Computed values

Task: estimate the PBE+D3 result for a sheet of Sb2S3 (Pnma) (1 layer).
Answer: energy of cleavage 0.49 J m-2

Q: What does DFT-PBE give for a neutral Ge vacancy (4-fold site) in Ge5SiN8 (F-43m) (28-atom cell)?
A: The mean outward displacement of first-shell atoms from the defect site is 0.234 Å and the maximum displacement of a host atom from its unrelaxed position is 0.244 Å.

Task: estimate the DFT-PBE result for a neutral N-site vacancy (site 7 of 7) in monoclinic Hf$_{5}$N$_{7}$TiZr (Cm, #8) (42 atoms/cell).
Answer: near-Fermi-level density of states (DOS, window half-width ≈ 0.4 eV) 0.340 states/eV per atom

Q: What does PW91 give for zinc-blende BeSe (F$\bar{4}$3m, #216)?
A: The average high-frequency dielectric constant is 6.022, the long-wavelength index of refraction (isotropic average) is 2.454 and the linear birefringence (e-ray index minus o-ray index) is 0.000.
Measurements on it find an electronic permittivity of 6.1.

Q: What does DFT-PBEsol give for a (110) slab of NaCl-type CsF (slab thickness = 17.1 Å)?
A: The surface energy is 0.26 J m-2.

Task: estimate the DFT-PBEsol result for monoclinic MgN$_{4}$Si$_{2}$Zn (Pc, #7).
Answer: mixing energy relative to ZnSiN$_{2}$ and MgSiN$_{2}$ in the Pna21 structure -3.545 meV per atom

Task: estimate the DFT-PBE result for a neutral Cl-site vacancy (site 1 of 3) in monoclinic Cl$_{5}$KNa$_{4}$ (C2/m, #12) (30-atom cell, μ$_{i}$ = μ$_{i}$(pure element)) (remark: doubtful: it relaxed to a cell whose proportions differ from the given one's by over 8%).
Answer: E$_{form}$ 4.44 eV

Q: What does DFT (LDA) give for the (010) surface of NaLiSb2Se4 (Cm) (5.7 Å film) (remark: doubtful: it includes the strain energy of another functional's geometry)?
A: The surface energy is 0.28 J m-2.